{"formula": "tetragonal Sr2CoO2Cl2", "sg": "I4/mmm", "xc": "r²SCAN", "a-axis lattice constant [Å]": 4.032, "c-axis lattice parameter [Å]": 15.27, "density [g/cm3]": 4.509, "mean nearest-neighbour distance [Å]": 2.390, "experiment": "a = 4.063, c = 15.125 Å (powder X-ray diffraction)"}
{"formula": "rhombohedral Hf2InC (hafnium indium carbide)", "sg": "R3m", "xc": "r²SCAN", "a-axis lattice constant [Å]": 3.306, "c-axis lattice parameter [Å]": 22.33, "density [g/cm3]": 11.40, "mean nearest-neighbour distance [Å]": 2.481, "experiment": "Hf2InC (P63/mmc): density 11.57 g/cm³ (theoretical density from lattice parameters)"}
{"formula": "AgGaTe2", "sg": "I-42d", "xc": "HSE", "a-axis lattice constant [Å]": 6.380, "c-axis lattice parameter [Å]": 12.14, "density [g/cm3]": 5.817, "mean nearest-neighbour distance [Å]": 2.682, "shortest Te nearest-neighbour distance [Å]": 2.642, "distance from tellurium to the furthest atom in its first coordination sphere [Å]": 2.799, "experiment": "a = 6.3 Å (chalcopyrite, 300 K), density 6.08 g/cm³ (chalcopyrite, 298 K)"}
{"formula": "wurtzite boron monoarsenide", "xc": "r²SCAN", "a-axis lattice constant [Å]": 3.365, "c-axis lattice parameter [Å]": 5.576, "density [g/cm3]": 5.206, "mean nearest-neighbour distance [Å]": 2.066, "avg. distance from As to its 4 NNs [Å]": 2.071, "experiment": "BAs (zincblende, F-43m): density 5.22 g/cm³ (300 K)"}